Calculated properties

Measurements on In2O3 (Ia-3) find an ionisation energy of 8.15 eV. When the (0001) surface of rhombohedral In2O3 (12.3 Å thick) is calculated with HSE06@PBE, the ionisation energy is 7.4 eV.
We ran PBEsol on NaSc2AgO4 (#12) and found that its formation energy per atom is -2.6 eV atom⁻¹.
When neutral V_Sn (6-fold site) in spinel Sn3N4 (28-atom host supercell) is calculated with vdW-DF-C09, the calculated occupied-unoccupied gap is 0.000 eV.
We ran PBE on F_O (2-fold site) in BaPbZr2O6 (#25) (dopant: F, 16.7%) and found that its lattice parameter a is 4.169 angstrom, its length of lattice vector b is 8.595 angstrom, its length of lattice vector c is 4.285 angstrom, its average distance from the dopant site to its 2 nearest neighbors is 2.264 angstrom and its relative change in mean atomic volume is 1.765 %.
When IrRh5 (#12) is calculated with PBE, the shortest interatomic distance is 2.701 angstrom.
We ran PBE on neutral P_Li in NaLiAsPN4 (#82) (32-atom supercell, referenced to the pure elements) (remark: doubtful: it includes the strain energy of another functional's geometry) and found that its formation energy E_f is 5.6 eV.
We ran rev-vdW-DF2 on a (0001) film of MgTiO3 (thickness ≈ 9 Å, Ge substituted for the outermost Ti) and found that its calculated energy gap is 3.4 eV.
We ran PBEsol on Ni substituting for Ir in TaIrSi (Pnma) (1 in 8) and found that its near-Fermi-level density of states (DOS, window half-width ≈ 0.4 eV) is 0.348 states/eV per atom.
When neutral V_Sn in a sheet of BaSnF4 (24-atom supercell, referenced to the pure elements) is calculated with MACE-MPA-0 (machine-learned potential), the formation energy E_f is 3.5 eV.
When Sb_Si in LaRu2Si2 (#139) (dopant: Sb, 25%) is calculated with PBEsol, the near-Fermi-level density of states (DOS, window half-width ≈ 0.4 eV) is 0.484 states/eV per atom.
We ran PBE on In_Ni in Ni2SiO4 (#227) (1/8 substitution) and found that its lattice parameter a is 8.224 angstrom, its average distance from the dopant site to its 6 nearest neighbors is 2.166 angstrom and its relative change in mean atomic volume is 3.769 %.
When Se substituting for As in a sheet of In2AsBi (11.1% Se) is calculated with r2SCAN, the thickness between the outermost atoms is 3.734 angstrom, the average distance from the dopant site to its 4 nearest neighbors is 2.839 angstrom and the ΔA_atom/A_atom is 2.071 %.
When a sheet of ordered GeSe0.5Te0.5 (#26) (3-layer-thick film) is calculated with r2SCAN+rVV10 (remark: doubtful: the cells may differ in a second way, such as a distortion that only some of them made, so their differences needn't come from the stated change), the CBM depth below vacuum is 3.7 eV.
Measurements on C (P63/mmc) find a volume of 5.66 Å³/atom (diffraction). We ran PBE+D3(BJ) on lonsdaleite (C) (P63/mmc) and found that its V/N is 6 Å³ per atom.
In the lab, MgZn2O3 (alloy, P63mc) shows a band gap of 3.99 eV (film, optical transmission). When neutral Mg_Zn in MgZn2O3 (#119) (30-atom simulation cell, -2.4% equibiaxial strain parallel to (001)) is calculated with HSEsol, the calculated maximum bandgap in the neighbourhood of the Fermi energy is 3.245 eV and the calculated occupied-unoccupied gap is 3.245 eV.
When the (001) surface of WMo2Ge4Si2 (#12) (6.2 Å thick) is calculated with PBEsol, the average nearest-neighbor distance is 2.580 angstrom, the slab thickness d between the centres of the outermost atoms is 4.259 angstrom and the shortest interatomic distance is 2.526 angstrom.
We ran rSCAN on a neutral Se-on-Te antisite in a sheet of Bi2Se2Te (35-atom cell) and found that its ionisation energy is 6.3 eV.
We ran PBE on Sc substituting for Ti in TiSiC2 (P63mc) (1 in 8) and found that its net magnetic moment of the simulation cell (spin only) is 0.942 Bohr magnetons and its highest spin magnetic moment among all atomic sites is 0.081 Bohr magnetons.
When Zn2ZrTiO6 (C2/m) is calculated with r2SCAN+D3(BJ), the m_e* is 1.27 m_0.
We ran LDA on the (010) surface of ordered Mg0.25Zn0.75O (#8) (4.9 Å thick) and found that its CBM depth below vacuum is 4.3 eV.
When Pd substituting for Ni (next to 4 Al and 10 Ni) in Ni3Al2 (P4/mmm) (1 in 24) is calculated with MACE-MPA-0 (machine-learned potential), the substitution energy E_sub is -0.1 eV.
When the (100) surface of SrZnNF (#129) (5.5 Å thick) is calculated with AM05, the CBM depth below vacuum is 2.2 eV.
We ran GFN1-xTB (tight binding) on ordered AlAs0.25P0.75 (#8) and found that its compression modulus is 69 GPa.
When hexagonal Li3P is calculated with PBE+D3 (remark: doubtful: it includes the strain energy of another functional's geometry), the formation energy per atom is -0.8 eV atom⁻¹.
When Mg_Ga in ordered In0.75Ga0.25N (#6) (1/4 substitution) is calculated with PBE+D3 (remark: doubtful: it includes the strain energy of another functional's geometry), the substitution energy E_sub is 0.5 eV.
We ran PBEsol on a neutral Mg vacancy in MgZnO2 (R3m) (28-atom cell) and found that its net magnetic moment of the simulation cell (spin only) is 2 Bohr magnetons and its highest spin magnetic moment among all atomic sites is 0.301 Bohr magnetons.
When the (010) surface of Mo3WSi8 (Immm) (3.9 Å film) is calculated with r2SCAN+rVV10, the near-Fermi-level density of states (DOS, window half-width ≈ 0.2 eV) is 1.024 states/eV per atom.
In experiments on BN (F-43m), the volume is 5.91 Å³/atom (diffraction). When w-BN is calculated with LDA, the V/N is 6 Å³ per atom.
We ran r2SCAN+D3(BJ) on a sheet of Bi5SbTe9 (Cm) (2 layers) (remark: doubtful) and found that its ionisation energy is 5.2 eV.
Experiment gives bulk CdF2 (cubic fluorite, Fm-3m) a band gap of 8.0 eV. We ran HSE06@PBE on the (111) surface of cubic CdF2 (9.5 Å thick) and found that its calculated energy gap is 5.1 eV.
We ran r2SCAN on CuNiSe2 (#156) and found that its near-Fermi-level density of states (DOS, window half-width ≈ 0.4 eV) is 0.546 states/eV per atom.
We ran PBE on MgFeB4 (P6/mmm) (remark: doubtful; without LO-TO splitting) and found that its highest-frequency Γ mode without LO–TO splitting is 649 cm-1.